Task: estimate the r2SCAN result for Al4 Mg19 Sr6 (F-43m).
Answer: formation enthalpy -0.1 eV per atom

Q: What does HSE06 give for GeTa2Te4 (P21/c)?
A: The calculated bandgap energy is 0.1 eV.

Task: estimate the r2SCAN result for IrPd4In5 (Cmmm).
Answer: incompressibility 144 GPa

Task: estimate the HSE06 result for Hf1 O1 Se1 (P213).
Answer: calculated bandgap energy 3.4 eV

Task: estimate the r²SCAN+U result for Fe1 O3 V1 (R-3).
Answer: largest local moment 3.87 Bohr magnetons, spontaneous magnetization 0.69 T and E(lowest non-FM order) − E(FM) -182 meV per magnetic atom
In experiments on Fe1 O3 V1 (phase not stated), the saturation moment per atom is 0.03 μB (4.2 K, at 11 kG, weak net moment, vibrating coil magnetometer).

Task: estimate the r²SCAN+rVV10 result for titanium dioxide-II.
Answer: atomic volume 10 Å³/atom
Measurements on TiO2 (P42/mnm) find a volume of 10.38 Å³/atom (diffraction).

Task: estimate the r2SCAN result for the (211) face of As3 Ge4 Ru3 (Im-3m).
Answer: E_ad (intact H2, r2SCAN) -0.53 eV

Q: What does r2SCAN give for the (021) face of Be4 Na1 P3 (Cmcm)?
A: The specific surface energy is 0.6 J m-2.

Q: What does r2SCAN give for Al2 B2 Ba1 O7 (R32)?
A: The density is 3.02 g/cc, the decomposition energy ΔE_d (compound minus competing phases) is 18 meV/atom and the cohesion energy is 6.52 eV per atom.

Q: What does r2SCAN give for Mn11 Pd21 (P4/mmm)?
A: The total magnetic moment per atom is 0.7 Bohr magnetons per atom.

Q: What does r2SCAN give for B1 Nb1 W2 (Cmcm)?
A: The decomposition energy ΔE_d (compound minus competing phases) is 15 meV/atom and the DOS at E_F is 0.27 per eV per atom.

Q: What does r2SCAN give for Li2ZrO3 (Cmmm)?
A: The modulus of rigidity is 47 GPa and the E-modulus is 127 GPa.

Q: What does r2SCAN give for Be1 Ga2 N4 Si1 (I-42m)?
A: The formation enthalpy is -1.0 eV per atom.

Task: estimate the vdW-DF3-opt2 result for S2 Ta3 Zr1 (P4/nmm) (NSP calculation).
Answer: density 11.05 g/cc and DOS at E_F 0.475 per eV per atom

Task: estimate the r2SCAN result for Ba2CaMoO6 (Fm-3m).
Answer: density 5.70 g/cc, decomposition energy ΔE_d (compound minus competing phases) -46 meV/atom and cohesion energy 5.83 eV per atom

Q: What does r2SCAN give for Ca1 In1 La1 O6 Sn1 (Pc)?
A: The incompressibility is 161 GPa.